Q: What does r2SCAN give for sodium tetrafluoroscandate (space group #15)?
A: The ΔEf is -3.83 eV/atom.

Task: estimate the vdW-DF3-opt2 result for calcium diiodide (space group #164).
Answer: ΔEf -1.66 eV/atom
In experiments on it, the formation enthalpy is -1.843 eV/atom (single crystal, 298 K).

Q: What does PBE0 give for TiVF6 (space group Fm-3m)?
A: The ΔEf is -3.52 eV/atom.

Task: estimate the r2SCAN result for Ba2MgPuO6 (space group Fm-3m).
Answer: ΔEf -3.04 eV/atom
Experiment gives it a formation enthalpy of -2995.8 kJ/mol (single crystal, 298.15 K).

Task: estimate the r2SCAN result for orthorhombic beryllium silicon nitride.
Answer: ΔEf -1.40 eV/atom

Q: What does HSEsol give for NbS4 (space group #140)?
A: The ΔEf is -0.55 eV/atom.

Q: What does r2SCAN give for YMnIn (space group P3m1)?
A: The ΔEf is -0.31 eV/atom.

Q: What does r2SCAN give for RbCaAs (space group #129)?
A: The ΔEf is -1.04 eV/atom.

Task: estimate the r2SCAN result for diholmium trisulfide (space group #182).
Answer: ΔEf -2.27 eV/atom

Q: What does r2SCAN give for ReGa4 (space group Im-3m)?
A: The ΔEf is -0.14 eV/atom.

Task: estimate the r2SCAN result for SrLuRu4Ge4 (space group #123).
Answer: ΔEf -0.59 eV/atom

Task: estimate the r2SCAN+rVV10 result for CsBaInThTe5 (space group Cmc21).
Answer: ΔEf -1.33 eV/atom

Q: What does r2SCAN give for UGeO4 (space group #141)?
A: The ΔEf is -2.74 eV/atom.

Task: estimate the r2SCAN+U result for Cr3V2O10 (space group P1).
Answer: ΔEf -2.27 eV/atom

Q: What does r2SCAN+rVV10 give for As2Se3 (space group C2/m)?
A: The ΔEf is -0.12 eV/atom.
When As2Se3 (phase not stated) is measured, the formation enthalpy is -102.6 kJ/mol.

Q: What does r2SCAN+U give for MnZrF6 (space group P63/mmc)?
A: The ΔEf is -3.62 eV/atom.

Q: What does r2SCAN give for ZrCoNiAl (space group F-43m)?
A: The ΔEf is -0.57 eV/atom.

Q: What does r2SCAN give for iridarsenite (iridium diarsenide)?
A: The ΔEf is -0.56 eV/atom.

Q: What does r2SCAN give for TaIr7 (space group P4/mmm)?
A: The ΔEf is -0.35 eV/atom.

Q: What does PBEsol give for Li2BaPbF6 (space group R3)?
A: The ΔEf is -3.04 eV/atom.

Task: estimate the r2SCAN result for V5Sn2Si (space group #140).
Answer: ΔEf -0.24 eV/atom

Task: estimate the r2SCAN result for Hf6CoSb2 (space group #189).
Answer: ΔEf -0.51 eV/atom

Task: estimate the r2SCAN result for Mg2BeN2 (space group #14).
Answer: ΔEf -0.97 eV/atom

Task: estimate the HSEsol result for MgZnTeSe (space group #9).
Answer: ΔEf -0.94 eV/atom

Q: What does r2SCAN give for hafnium oxysulfide (space group #198)?
A: The ΔEf is -2.81 eV/atom.

Task: estimate the r2SCAN+rVV10 result for BiSc2S3Br3 (space group #11).
Answer: ΔEf -1.59 eV/atom

Task: estimate the r2SCAN result for SrRu4O8 (space group #87).
Answer: ΔEf -1.44 eV/atom

Q: What does r2SCAN+rVV10 give for cubic perovskite cesium cadmium trichloride?
A: The ΔEf is -1.86 eV/atom.
In experiments on CsCdCl3 (6-layer polytype, P63/mmc), the formation enthalpy is -873 kJ/mol (powder, 298.1 K, solution calorimetry).

Q: What does r2SCAN+rVV10 give for La2Cr2N3F3 (space group #26)?
A: The ΔEf is -2.33 eV/atom.

Q: What does r2SCAN+rVV10 give for MgH2F4 (space group #58)?
A: The ΔEf is -2.59 eV/atom.

Task: estimate the r2SCAN+U result for Rb2MnV2O6Cl2 (space group #8).
Answer: ΔEf -2.29 eV/atom

Task: estimate the r2SCAN+rVV10 result for La10Ru5Br4 (space group #12).
Answer: ΔEf -0.86 eV/atom